Simulation summary

EuSi₂ (space group I4₁/amd) by GGA-PBEsol → volume 19.6 Å³ per atom [observed: EuSi2 (P6/mmm): volume 21.24 Å³/atom (diffraction)]